DFT results

TaZrS4 in P2/m, sheet, 1 layer by LDA (remark: doubtful: it includes the strain energy of another functional's geometry) -> formation energy -1.37 eV/atom
Li2CoTiO4 (lithium cobalt titanium oxide) in C2/m, No. 12, (010) surface plane, 7.4 Å film by PBE (remark: doubtful) -> net magnetic moment 0.38 μB/atom
wurtzite cadmium monosulfide by Stillinger-Weber (force field) -> bulk modulus 61 GPa; vs experiment: bulk modulus = 62.7 GPa (wurtzite)
Ga4TeSeS2 in Cm by rev-vdW-DF2 -> hole mass (harmonic mean over directions) 0.360 m_e
PbGe3SSeTe2 in Pmm2, No. 25 by PBE -> formation energy -0.21 eV/atom
W2MoGe2Si4 in Fmm2, No. 42, (100) surface plane, 4.6 Å film by r2SCAN -> surface energy 2.02 J/m2
Ga5P2As2Sb in Cm, No. 8, (010) surface plane, 8.0 Å film by PBEsol -> ionization energy 5.00 eV
NbWS2Se2 in P-6m2, N substituting for Se, 12.5% N by PBE+D3(BJ) -> lattice constant a 3.251 Å, lattice constant c 12.52 Å, mean distance from the doped site to its 3 nearest neighbours 1.995 Å, change in volume per atom -0.642 %
MgZn3Te4 in Pmm2, Sb substituting for Zn (site 2 of 2), 1 in 12 by r2SCAN+rVV10 -> net spin moment of the cell 1 μB, largest spin moment on one atom 0.284 μB
WMoO6 (tungsten molybdenum oxide) in Pmn21, No. 31 by LDA -> mean electron effective mass 0.75 m_e
LiAgBi2O6 (lithium silver bismuth oxide) in R3, No. 146 by PBEsol+D3(BJ) (remark: doubtful: it includes the strain energy of another functional's geometry) -> formation energy -0.98 eV/atom
HfNbS4 (hafnium niobium sulfide) in P-3m1, No. 164, neutral S monovacancy (next to 3 Nb), 24-atom cell by optB88-vdW -> density of states within about 0.4 eV of the Fermi level 0.312 states/eV per atom
CdZnTe2 (cadmium zinc telluride) in R3m, No. 160, Al substitutional on Cd, 14.3% Al by PBEsol -> calculated widest gap near the Fermi level 0.844 eV, calculated gap between filled and empty levels 0.000 eV
PtPdGeSi in Pmn21, No. 31, (100) surface plane, 3.6 Å film by PBE -> density of states within about 0.2 eV of the Fermi level 0.550 states/eV per atom
WC-type niobium(III) nitride, neutral O interstitial, 36-atom cell, Nb-rich by PBEsol -> formation energy 0.46 eV
CsRbSnF6 (cesium rubidium tin fluoride) in P3m1, No. 156 by PET-MAD-S 1.6+D3(BJ) (machine-learned potential) -> volume 17.7 Å³/atom
BiSbTe3 in R3m, No. 160, Ge substitutional on Bi, 1 in 7 by rVV10 -> lattice constant a 4.411 Å, lattice constant c 31.07 Å, mean distance from the doped site to its 6 nearest neighbours 3.122 Å, change in volume per atom -1.530 %
CoPt intermetallic in R-3m, No. 166 by PBEsol -> density of states within about 0.2 eV of the Fermi level 1.015 states/eV per atom, mean Fermi velocity 4.045 10⁵ m/s, spin polarisation near the Fermi level -63.59 %, largest spin moment on one atom 1.837 μB; vs experiment: CoPt (CuAuI type, P4/mmm): ordered moment = 1.6 μB (for Co, ordered)
Th3Si2 (thorium silicide) in P4/mbm, No. 127, (101) surface plane, 5.4 Å film by PBEsol -> density of states within about 0.2 eV of the Fermi level 1.229 states/eV per atom
α-cristobalite gallium(III) phosphate by TPSS (remark: doubtful: it includes the strain energy of another functional's geometry) -> formation energy -2.15 eV/atom; vs experiment: GaPO4 (trigonal, P3121): formation enthalpy = -1413 kJ/mol
zinc-blende cadmium(II) telluride, P substitutional on Te, 1 in 16 by PBE -> lattice constant a 6.545 Å, mean distance from the doped site to its 4 nearest neighbours 2.529 Å, change in volume per atom -2.231 %
YPb2VO6 (yttrium lead vanadium oxide) in Amm2, No. 38, (010) surface plane, 6.2 Å film by PET-OMat-S (machine-learned potential) -> surface energy 0.48 J/m2
MgCu2 intermetallic in Fd-3m, No. 227 by LDA -> volume 13.4 Å³/atom; vs experiment: volume = 14.42 Å³/atom (diffraction)
MgFeF4 (magnesium iron fluoride) in Cmmm, No. 65, (010) surface plane, 10.2 Å film by PBEsol -> surface energy 0.63 J/m2